crystal; symmetry; case; expt.; functional; remark; result
NiCl2 (nickel chloride); P-3m1; -; NiCl2 (R-3m): band gap 4.7 eV (single crystal, 100 K, photoconductivity); DFT (r2SCAN); -; theoretical band gap 2.15 eV
Hf3VC2N2; R3m; -; -; PET-OMAD-S (machine-learned potential); without LO-TO splitting; top optical phonon 663 cm⁻¹
ordered Rb0.5K0.5Cl; P4/mmm; -; -; GW (G₀W₀@PBE); -; theoretical smallest direct gap 7.524 eV
InBiSb4Se6Te3; -; ultrathin sheet, biaxially strained in plane by +1.2%; -; DFT-PBE; -; mean electron mass 0.29 electron masses
IrMoO5; Amm2; -2.4% (001) biaxial strain; -; PET-OMat-S (machine-learned potential); -; "energy relative to the unstrained cell 26.00 meV/atom; mean in-plane stress, positive in tension -13.65 GPa"
wurtzite cadmium selenide; -; -; band gap 1.7 eV (hexagonal); HSE06@PBE; -; theoretical band gap 1.43 eV
Au3In2Ag; C2/m; -; -; DFT-PBEsol; -; "density 13.50 g/cm³; mean distance to the nearest neighbour 2.753 Å; lattice constant a 9.567 Å; lattice constant b 5.101 Å; lattice constant c 5.645 Å; β of the conventional cell 124.0 °"
Eu2HgBi; Fm-3m; -; -; DFT (LDA); doubtful; "density of states within about 0.2 eV of the Fermi level 0.667 states/eV per atom; spin polarisation near the Fermi level 37.94 %"
Si2GeO6; C222; uniaxially strained by +1.6% along [100]; -; HSE06@PBE; -; theoretical band gap 6.55 eV
Ga2PAs; P3m1; -; -; GFN1-xTB (tight binding); -; bulk modulus 63 GPa
ordered InTe0.6S0.4; I4/mmm; uniaxially strained by -4.5% along [100]; -; PBE+D4; -; density of states within about 0.2 eV of the Fermi level 0.385 states/eV per atom
Mn2OS; P2_1/m; -2.4% (100) biaxial strain; -; SevenNet-l3i5 (machine-learned potential); doubtful: it relaxed to a cell whose proportions differ from the given one's by over 8%; "energy relative to the unstrained cell 10.87 meV/atom; mean in-plane stress, positive in tension -4.603 GPa"
Pb2TiNbO6; P4/mmm; -; -; DFT-PBEsol; doubtful: it includes the strain energy of another functional's geometry; energy of formation -2.30 eV per atom
BaVO2S; P4/mmm; -; -; CHGNet 0.3.0 (machine-learned potential); -; "shear modulus (Hill average) 44.06 GPa; Young's modulus (Hill average) 113.4 GPa; elastic constant C11 199.9 GPa; elastic constant C12 145.2 GPa; elastic constant C13 25.58 GPa; elastic constant C33 106.0 GPa"
RhCo; P-6m2; under biaxial strain of +2% in the (0001) plane, other dimensions fixed; -; DFT-PBEsol; -; theoretical band gap 0.00 eV
ordered W0.25Mo0.75Ni; P-6m2; -; -; MACE-MPA-0 (machine-learned potential); without LO-TO splitting; top optical phonon 193 cm⁻¹
TiW; Pm-3m; +2.4% uniaxial strain along [111], other dimensions held; -; EAM (force field); -; "energy relative to the unstrained cell 11.38 meV/atom; uniaxial stress, positive in tension 8.924 GPa"
Ca2Pb3Sn3; P-4m2; under biaxial strain of +1.5% in the (001) plane, other dimensions fixed; -; r2SCAN+rVV10; doubtful; density of states within about 0.2 eV of the Fermi level 0.404 states/eV per atom
diamond (carbon); -; -; density 3.5 g/cm³ (diamond, 300 K), a = 3.567 Å (diamond, 300 K); rev-vdW-DF2; -; "density 3.511 g/cm³; mean distance to the nearest neighbour 1.545 Å; lattice constant a 3.569 Å; shortest distance from C to another atom 1.545 Å"
Mn4CAs2; P-62m; -; -; DFT-PBE; -; net moment 1.14 μB per atom
ScIn3O6; R3; -; -; DFT-PBEsol; -; theoretical band gap 2.18 eV
HfSSe; P3m1; P3m1 ordering, 50% unlike pairs; -; r2SCAN+D3(BJ); -; "lattice constant a 3.683 Å; lattice constant c 24.14 Å; density 6.782 g/cm³; mean distance to the nearest neighbour 2.577 Å"
hcp palladium; P6_3/mmc; -; Pd (cubic, Fm-3m): density 12.02 g/cm³ (293 K); DFT-PBE; -; "lattice constant a 2.765 Å; lattice constant c 4.642 Å; density 11.50 g/cm³; mean distance to the nearest neighbour 2.765 Å; shortest distance from Pd to another atom 2.765 Å"
Hf2VTiSi4; Pm; same cell size and shape as Hf2ZrTiSi4; -; r2SCAN+SOC; -; density of states within about 0.2 eV of the Fermi level 0.474 states/eV per atom
KMgSb; P4/nmm; -; -; r2SCAN+D4; doubtful; hole mass (harmonic mean over directions) 0.561 m_e
L12 TiCo3; Pm-3m; at 16 GPa; TiCo3 (Pm-3m) at ambient pressure: volume 11.38 Å³/atom (diffraction); SevenNet-0 (machine-learned potential); -; volume 10.8 Å³ per atom
LaYOsMg; F-43m; -; -; DFT-PBEsol; -; "density of states within about 0.2 eV of the Fermi level 0.720 states/eV per atom; mean Fermi velocity 4.342 10⁵ m/s"
YHF; F-43m; at p = 12 GPa; -; DFT-PBE; -; "lattice constant a 5.220 Å; density 5.085 g/cm³; mean distance to the nearest neighbour 2.260 Å; shortest distance from F to its first shell of neighbours 2.260 Å; longest distance from F to its first shell of neighbours 2.260 Å; change in volume -10.08 %"
ordered Cd0.5Zn0.5Te; P3m1; -0.75% (0001) biaxial strain; -; DFT-PBE; -; theoretical band gap 0.62 eV
GaAlO3; R3m; -1.6% biaxial strain in the (11-20) plane; -; WC; -; hole mass (harmonic mean over directions) 0.786 m_e
ZrTi2N3; I4/mmm; -; -; PET-MAD-S 1.6 (machine-learned potential); -; volume 10.6 Å³ per atom
MgZnSSe; P3m1; +1.5% (0001) biaxial strain; -; DFT-PBE; -; mean electron mass 0.17 electron masses